Simulation summary

## rhombohedral Ga5AlSb6 (space group R3)
DFT (PBEsol) results
atomic volume: 28.7 Å3/atom

## orthorhombic BaFe2P2I2 (space group Immm), spin polarisation off
DFT (PBE) results
remark: doubtful: it includes the strain energy of another functional's geometry
energy relative to the ferromagnetically initialized state: 193.7 meV per Fe atom

## monoclinic WO3 (space group P21/c), +3% equibiaxial strain in (001)
DFT (PBE) results
a-axis length: 7.974 Å
length of lattice vector b: 7.779 Å
length of lattice vector c: 7.536 Å
crystal density: 6.588 g/cc
mean NN distance: 1.819 Å
d_min(O–first shell): 1.781 Å
measured: WO3 (monoclinic, P21/c): a = 7.297, b = 7.528, c = 7.68 Å (powder, P21/n setting, XRD Rietveld refinement, on the paper's own axes); unstrained WO3 (monoclinic, P21/c): density = 7.2 g/cm³

## tetragonal Sr2TiIrO6 (space group P4/mmm)
DFT (r2SCAN) results
mean density of states in a window of roughly ±0.2 eV centred on EF: 0.370 states/eV per atom